Calculated properties

When NbNi17 [Amm2] (close pair) is calculated with PET-OMat-S (machine-learned potential), the pair interaction energy (negative = attractive) is 0.668 eV.

When Ti<sub>3</sub>W<sub>4</sub> (0001) [R-3m] (12.7 Å film) is calculated with WC (remark: doubtful: it includes the strain energy of another functional's geometry), the surface energy σ is 3.48 J/m².

We ran HSE on Mg substituting for Na (6-fold site) in Na5LaW4O16 [I41/a] (1 in 10) and found that its theoretical widest DOS gap near the Fermi level E<sub>F</sub> is 4.008 eV, its theoretical energy of the lowest unoccupied state relative to the highest occupied state is 1.728 eV and its net μ<sub>spin</sub> per cell is 1 μB.

We ran MACE-MPA-0 (machine-learned potential) on SrNiSi<sub>3</sub> (100) [I4mm] (8.3 Å film) and found that its surface energy σ is 0.93 J/m².

When Ag<sub>8</sub>In<sub>3</sub> (100) [C2/m] (13.5 Å film) is calculated with HSE, the theoretical bandgap energy is 0.00 eV.

When the (010) surface of ScInZnSe3 [P21/m] (3.9 Å film) is calculated with GGA-PBEsol, the E<sub>vac</sub> − E<sub>CBM</sub> is 3.75 eV.

When the (0001) face of neptunium(III) chloride (NpCl<sub>3</sub>) [P6<sub>3</sub>/m] (6.3 Å film) is calculated with GGA-PBEsol, the valence band maximum below the vacuum level is 4.28 eV.

We ran MACE-MPA-0 (machine-learned potential) on yttrium orthotantalate (YTaO<sub>4</sub>) [Pmn2<sub>1</sub>] and found that its isotropic shear modulus μ (Hill approximation) is 47.33 GPa, its polycrystalline Young's modulus (Hill) is 124.9 GPa, its Poisson's ratio (Voigt–Reuss–Hill average) is 0.319, its polycrystalline P-wave velocity is 5.000 km s⁻¹, its transverse elastic wave velocity in the polycrystal is 2.576 km s⁻¹ and its θ<sub>D</sub>^el is 365.6 K. Experiment gives YTaO4 (P2/c) a Young's modulus of 182 GPa (film, nanoindentation).

When the (001) surface of Pt2Cu [Cmcm] (9.7 Å film) is calculated with WC (remark: doubtful: it includes the strain energy of another functional's geometry), the surface energy σ is 2.21 J/m².

When an ultrathin sheet of cadmium diiodide (CdI<sub>2</sub>) [R-3m] (4 layers) is calculated with r2SCAN+D3(BJ), the valence band maximum below the vacuum level is 6.61 eV.

We ran r²SCAN on PtCu6 [R-3] and found that its unit cell dimension a is 6.808 angstrom, its lattice constant c is 6.324 angstrom, its ρ is 11.31 g/cm3, its avg. NN distance r<sub>NN</sub> is 2.539 angstrom and its minimum nearest-neighbour distance is 2.531 angstrom.

When Mn3Fe2Co2 [R-3m] is calculated with MEAM (force field), the bulk elastic modulus is 165 GPa.

We ran SevenNet-l3i5 (machine-learned potential) on the (11-20) surface of YNi4GaAl2 [R-3m] (4.0 Å film) and found that its surface energy σ is 1.26 J/m².

When a bromine atom occupying a tellurium lattice site in ScTlTe<sub>2</sub> [R-3m] (1 in 14) is calculated with PET-MAD-S 1.6 (machine-learned potential), the substitution energy E<sub>sub</sub> is -0.78 eV.

We ran HSEsol on LaNi<sub>2</sub>Ga (10-10) [P6<sub>3</sub>/mmc] (3.6 Å film) and found that its workfunction is 3.03 eV.

We ran SCAN on BaPdSi [P2<sub>1</sub>3] and found that its near-Fermi-level density of states (DOS, window half-width ≈ 0.4 eV) is 0.309 states/eV per atom.

When a chromium atom occupying a niobium lattice site in NbRhNi<sub>4</sub> [F-43m] (1 in 4) is calculated with SevenNet-0 (machine-learned potential), the substitution energy E<sub>sub</sub> is 1.97 eV.

We ran GGA-PBEsol on a neutral calcium self-interstitial in CaPt<sub>3</sub>Al<sub>2</sub> [P6/mmm] (36-atom cell, from the pure elements) and found that its defect formation enthalpy ΔH<sub>f</sub> is -0.28 eV.

We ran GGA-PBEsol on an iridium atom occupying a silicon lattice site in Si<sub>2</sub>CN<sub>4</sub> [Aea2] (12.5% Ir) (remark: doubtful) and found that its theoretical widest DOS gap near the Fermi level E<sub>F</sub> is 0.901 eV.

When Ge substituting for Ga (next to 3 As and 1 Te) in Ga5As3Te3 [Pmm2] (1 in 15) is calculated with r²SCAN, the substitution energy E<sub>sub</sub> is 1.72 eV.

We ran r²SCAN on a (110) surface slab of Pt<sub>8</sub>Pd (about 12 Å thick ({100} on the underlying cubic axes)) and found that its near-Fermi-level density of states (DOS, window half-width ≈ 0.2 eV) is 1.754 states/eV per atom.

When CoPt<sub>4</sub>Pd (110) [P4/mmm] (7.7 Å film) is calculated with v2-sregTM, the near-Fermi-level density of states (DOS, window half-width ≈ 0.2 eV) is 1.154 states/eV per atom, the DOS spin polarization near E<sub>F</sub> is -13.52 % and the highest spin moment of any atom is 2.168 μB.

We ran HISS on the (100) face of lithium hexafluoroplatinate(IV) (Li<sub>2</sub>PtF<sub>6</sub>) [P4<sub>2</sub>/mnm] (4.6 Å film) (remark: doubtful: it includes the strain energy of another functional's geometry) and found that its surface energy σ is 1.22 J/m².

When an ultrathin sheet of MnGeSe<sub>4</sub> [P2/m] (1 layer) is calculated with HSE, the theoretical bandgap energy is 0.00 eV.

We ran GGA-PBEsol on a gold atom occupying a nickel lattice site (site 2 of 3) in PdNi<sub>6</sub> [I4/mmm] (1 in 30) and found that its unit cell dimension a is 2.541 angstrom, its lattice constant c is 24.41 angstrom, its mean dopant-site bond length (CN = 12) is 2.559 angstrom and its per-atom volume change ΔV/V<sub>0</sub> is 1.773 %.

When Nb2CN [P63/mmc] is calculated with GGA-PBEsol, the near-Fermi-level density of states (DOS, window half-width ≈ 0.2 eV) is 0.368 states/eV per atom.

When Mg<sub>2</sub>Cd<sub>4</sub>S<sub>4</sub>TeSe [Cm] is calculated with r²SCAN, the theoretical bandgap energy is 0.92 eV.

We ran r²SCAN on SrGaP [Pnma] and found that its volume per atom is 24.3 A^3/atom.

We ran r2SCAN+rVV10 on BeZnGe<sub>2</sub>N<sub>4</sub> [I-4] and found that its theoretical widest DOS gap near the Fermi level E<sub>F</sub> is 2.909 eV and its theoretical energy of the lowest unoccupied state relative to the highest occupied state is 2.909 eV.

We ran r²SCAN on Ru<sub>5</sub>GeSi<sub>4</sub> [P4/mmm] and found that its heat of formation is -0.56 eV per atom.

We ran r²SCAN on KBa<sub>2</sub>BiO<sub>5</sub> (100) [Immm] (8.6 Å film) and found that its E<sub>vac</sub> − E<sub>CBM</sub> is 2.44 eV.

We ran r²SCAN on BaIr<sub>2</sub>B<sub>2</sub> (101) [I4/mmm] (11.1 Å film) and found that its workfunction is 4.26 eV.